compound & symmetry & system & theory & remark & result & measured \\
\hline
Cr3Si-type Nb3Al & - & Re_Nb, 1 in 24 & HSE06 & - & substitution energy E_sub -0.55 eV & - \\
Li2O & P42/mnm & (001) surface plane, 18.4 Å film & r2SCAN & - & valence band maximum below the vacuum level 5.06 eV & - \\
Al5P2Sb3 & I-4m2 & - & r2SCAN & - & electron band mass 0.25 m0 & - \\
Al3In5O12 & Imm2 & - & r2SCAN & - & mean atomic volume 11.7 Å3/atom & - \\
SnGeSSe3 & Cm & two-dimensional (2D) nanosheet, 1 layer & rVV10 & - & cleaving energy 0.40 J/m^2 & - \\
SnGe3STe3 & Pm & - & AM05 & - & E_form -0.15 eV/atom & - \\
HfZn3AlGa2 & C2/m & - & r2SCAN+SOC & - & E_form -0.18 eV/atom & - \\
Ru4Pd2Ni2Si7Ge & Cm & - & PBEsol & - & E_form -0.59 eV/atom & - \\
PtNiAl2 & Fm-3m & - & r2SCAN & - & density of electronic states g(E) within roughly 0.2 eV on either side of the Fermi level 0.376 states/eV per atom; mean Fermi velocity ⟨vF⟩ 8.217 10⁵ m/s & - \\
FeB & Cmcm & - & LDA & - & net magnetic moment μ 0.51 μB/atom & FeB (Pnma): saturation moment per atom = 0.56 μB (extrapolated to 0 K) \\
BaYPt2P2 & P-3m1 & (11-20) surface, 8.2 Å film & HSE06 & doubtful: it includes the strain energy of another functional's geometry & surface energy per unit area 1.14 J/m^2 & - \\
Ir3Zn7 & C2/m & (010) surface plane, 7.7 Å film & HSE06 & doubtful: it includes the strain energy of another functional's geometry & surface energy per unit area 1.56 J/m^2 & - \\
BaAuBiSe3 & P21/m & (001) surface, 9.1 Å film & r2SCAN & - & valence band maximum below the vacuum level 5.25 eV & - \\
Mn2Ga2Si & - & (0001)-cut slab, about 10 Å thick (on the ordered crystal's own axes) & PBEsol & - & density of electronic states g(E) within roughly 0.2 eV on either side of the Fermi level 0.567 states/eV per atom; spin polarization ratio near the Fermi energy 7.39 %; highest spin magnetic moment among all atomic sites 2.790 μ_B & - \\
Sn2Pt2S5Se3 & P3m1 & neutral S-on-Pt antisite (next to 6 S), 36-atom cell & r2SCAN+D3(BJ) & - & calculated largest energy gap near the Fermi level 0.423 eV; calculated ε(lowest unoccupied) − ε(highest occupied) 0.423 eV & - \\
Cs2SrZn2S4 & C2/m & (010) surface plane, 6.1 Å film & HSE06 & - & calculated minimum vertical band gap 1.724 eV & - \\
K2CaBr4 & C2/m & (100) surface plane, 12.2 Å film & GAM & - & valence band maximum below the vacuum level 6.02 eV & - \\
HfZr5Ga2O2 & Amm2 & - & SOGGA & - & E_form -1.46 eV/atom & - \\
Rb2LiCrBr6 & P-3m1 & - & PBEsol & doubtful & electron band mass 1.32 m0 & - \\
HfTi2C & Cmmm & (100) surface, 4.6 Å film & HSE06 & doubtful: it includes the strain energy of another functional's geometry & surface energy per unit area 1.93 J/m^2 & - \\
Ga2AlSb3 & Pmm2 & In_Ga (site 2 of 3), 1 in 8 & PBEsol & - & calculated largest energy gap near the Fermi level 0.283 eV; calculated ε(lowest unoccupied) − ε(highest occupied) 0.283 eV & - \\
Na2CdSiSe3S & Cm & - & PBEsol & - & electron band mass 0.21 m0 & - \\
Al3GaSn4Te4 & Pm & - & rVV10 & - & calculated density 4.656 g cm⁻³; average nearest-neighbor distance 2.708 Å; length of lattice vector a 7.571 Å; unit-cell parameter b 4.370 Å; c lattice constant 12.50 Å; lattice angle β of the conventional cell 101.6 degrees & - \\
triclinic CuWO4 & P-1 & In_Cu, 1 in 4 & HSE06 & not the ground state & calculated ε(lowest unoccupied) − ε(highest occupied) 0.859 eV; total spin moment per cell 2 μ_B; highest spin magnetic moment among all atomic sites 0.795 μ_B & - \\
trirutile-type MgTa2O6 & - & C_O (site 1 of 2), 1 in 24 & HSE06 & - & length of lattice vector a 4.748 Å; c lattice constant 9.193 Å; average nearest-neighbor distance at the 3-coordinate dopant site 2.140 Å; relative change in mean atomic volume 1.137 % & - \\
LiAgAl2S4 & I-4 & - & AK13 & - & calculated E_gap 4.34 eV & - \\
In3GaSe4 & Cm & - & HISS+SOC & - & calculated minimum vertical band gap 1.528 eV; hole effective mass mh* harmonically averaged over directions 0.285 m0 & - \\
Ni8Sn2Sb & Immm & V_Sn[0], 33-atom cell & PBEsol & - & density of electronic states g(E) within roughly 0.4 eV on either side of the Fermi level 0.969 states/eV per atom & - \\
BaNiGe & Pnma & - & PBEsol & - & mean atomic volume 24.1 Å3/atom & volume = 25.03 Å³/atom (293 K, diffraction) \\
RuRhGa2 & P4/mmm & - & PBEsol+DMFT & - & max. long-lived d moment (PM state) 0.068 μ_B; max. d-shell μ_inst 1.439 μ_B & - \\
LiHFeAsO5 & P-1 & P_O (site 4 of 5), 1 in 20 & PBEsol+DMFT & not the ground state & max. long-lived d moment (PM state) 4.737 μ_B; max. d-shell μ_inst 4.762 μ_B & - \\
Mg2CdHgTe4 & P3m1 & (11-20) surface plane, 11.4 Å film & r2SCAN & - & surface energy per unit area 0.26 J/m^2 & - \\